DFT results

- Rb3TeF (space group Pm-3m), biaxially strained by +3% in the (001) plane: r2SCAN (remark: without LO-TO splitting) top zone-centre optical mode 207 cm^-1
- SnPb2MgTe4 (space group C2/m): PBEsol (remark: without LO-TO splitting) top zone-centre optical mode 178 cm^-1
- CdAs2 (space group I4122), +0.8% uniaxial strain along [001]: HSE06 (remark: without LO-TO splitting) top zone-centre optical mode 264 cm^-1
- ZnMg3CdS2Te3 (space group Cm): r2SCAN (remark: without LO-TO splitting) top zone-centre optical mode 346 cm^-1
- In3MgBa2 (space group Cm), 2 GPa: r2SCAN (remark: without LO-TO splitting) top zone-centre optical mode 228 cm^-1
- CuBC4N4 (space group P-43m), under uniaxial strain of -4.5% in the [001] direction: r2SCAN (remark: without LO-TO splitting) top zone-centre optical mode 2316 cm^-1
- Al5P2As3 (space group R3m): PET-MAD-S 1.6 (machine-learned potential) (remark: without LO-TO splitting) top zone-centre optical mode 459 cm^-1
- beta-PbO2: LDA (remark: without LO-TO splitting) top zone-centre optical mode 668 cm^-1; vs experiment: highest zone-centre phonon 653 cm⁻¹ (Raman)
- Er2AsO2 (space group I4/mmm): SevenNet-l3i5 (machine-learned potential) (remark: without LO-TO splitting) top zone-centre optical mode 571 cm^-1
- LuZr3In2 (space group P-3m1): r2SCAN (remark: without LO-TO splitting) top zone-centre optical mode 195 cm^-1
- HfLi2O3 (space group Cmmm): HSE06 (remark: without LO-TO splitting) top zone-centre optical mode 659 cm^-1
- PdCeSb (space group P63/mmc): PBEsol (remark: without LO-TO splitting) top zone-centre optical mode 201 cm^-1
- trigonal BaSi2, biaxially strained by +1.5% in the (10-10) plane: LDA (remark: without LO-TO splitting) top zone-centre optical mode 417 cm^-1; vs experiment: BaSi2 (orthorhombic, Pnma): highest zone-centre phonon 486 cm⁻¹ (film, Raman microscopy)
- AgAuSc (space group I4mm), +2% [110] uniaxial strain, lateral dimensions fixed: HSE06 (remark: without LO-TO splitting) top zone-centre optical mode 213 cm^-1
- MgO4 (space group P2/m): rVV10 (remark: without LO-TO splitting) top zone-centre optical mode 1448 cm^-1
- Al2InN3 (space group I-4m2), 5 GPa: r2SCAN (remark: without LO-TO splitting) top zone-centre optical mode 760 cm^-1